Calculated properties

In experiments on C6H18SSi2 (C2/c) at ambient pressure, the volume is 10.43 Å³/atom (100 K, diffraction). At the r2SCAN+D3(BJ) level, C6H18SSi2 (C2/c, monoclinic) (6 GPa) shows a volume of 7.4 Å³/atom. At the SevenNet-l3i5 (machine-learned potential) level, Fe6Ga2N (P4/mmm, tetragonal) shows a volume of 11.3 Å³/atom. At the LDA level, CsRbCu2F6 (I422, tetragonal) (2 GPa) (remark: doubtful: it relaxed to a cell whose proportions differ from the given one's by over 8%) shows a volume of 12.9 Å³/atom. According to PET-OMat-S (machine-learned potential), Y3PdCd2 (P4/mmm) has a volume of 24.7 Å³/atom. At the PBEsol level, HfTiCo2B6 (C2/m) (at 10 GPa) shows a volume of 8.2 Å³/atom. In experiments on HgSe (F-43m), the volume is 28.15 Å³/atom (diffraction). At the PBEsol level, tiemannite (mercury selenide) shows a volume of 29.0 Å³/atom. According to PET-OMAD-S+D3(BJ) (machine-learned potential), 2H-YCuO2 (P6_3/mmc, hexagonal) (biaxial ε∥ = -2.4%, (10-10) plane) has a volume of 14.3 Å³/atom. At the MACE-MPA-0 (machine-learned potential) level, Ta4AlW5 (P4/mmm, tetragonal) (biaxial ε∥ = +1.2%, (100) plane) shows a volume of 16.9 Å³/atom. According to r²SCAN, La2BiO2 (I4/mmm) has a volume of 23.6 Å³/atom. At the PBEsol level, chalcopyrite zinc silicon arsenide (I-42d, tetragonal) shows a volume of 21.4 Å³/atom. According to WC, Ti2V2C3 (R3m, rhombohedral) (6 GPa) has a volume of 10.2 Å³/atom. When unstrained C6I6 (P21/c) is measured, the volume is 25.07 Å³/atom (100 K, diffraction). At the HSE06+D3 level, hexaiodobenzene (C6I6) (P2_1/c, monoclinic) (biaxial ε∥ = -2.25%, (001) plane) shows a volume of 26.1 Å³/atom. According to r²SCAN, CaWO3 (Imma) has a volume of 12.0 Å³/atom. According to SevenNet-0 (machine-learned potential), TiNi4Al5 (P4/mmm, tetragonal) has a volume of 12.9 Å³/atom. At the MS2 level, TaNbWMo (F-43m, cubic) shows a volume of 16.5 Å³/atom. At the HSE06 level, Nb3Mo13 (Amm2, orthorhombic) shows a volume of 15.8 Å³/atom. In experiments on unstrained CsPbI3 (Pnma), the volume is 44.39 Å³/atom (293 K, diffraction). At the PBEsol level, gamma-cesium lead iodide (biaxial ε∥ = +1.5%, (001) plane) shows a volume of 44.2 Å³/atom. According to PBEsol+D3(BJ), BaSrO4 (C2/m, monoclinic) (16 GPa) has a volume of 12.9 Å³/atom. As measured, unstrained LiNbO3 (R-3) has a volume of 11.26 Å³/atom (diffraction). According to PET-OMat-S (machine-learned potential), ilmenite lithium niobate (+2.25% [1-100] uniaxial strain) has a volume of 11.7 Å³/atom. According to vdW-DF2, BiPOS2 (P4/nmm, tetragonal) (3 GPa) has a volume of 19.6 Å³/atom. According to HSE12, TiZr2C2 (Immm, orthorhombic) (biaxial ε∥ = +3%, (001) plane) has a volume of 14.9 Å³/atom. According to SevenNet-l3i5 (machine-learned potential), MnH2 (I4/mmm) (at 5 GPa) (remark: not the ground state) has a volume of 6.1 Å³/atom. At the PET-MAD-S 1.6 (machine-learned potential) level, Y4Ag3Zn (P4/mmm, tetragonal) (biaxial ε∥ = -2%, (001) plane) shows a volume of 23.2 Å³/atom. According to PET-OMat-S (machine-learned potential), Cs2CaMn2Te4 (C2/m, monoclinic) has a volume of 38.0 Å³/atom.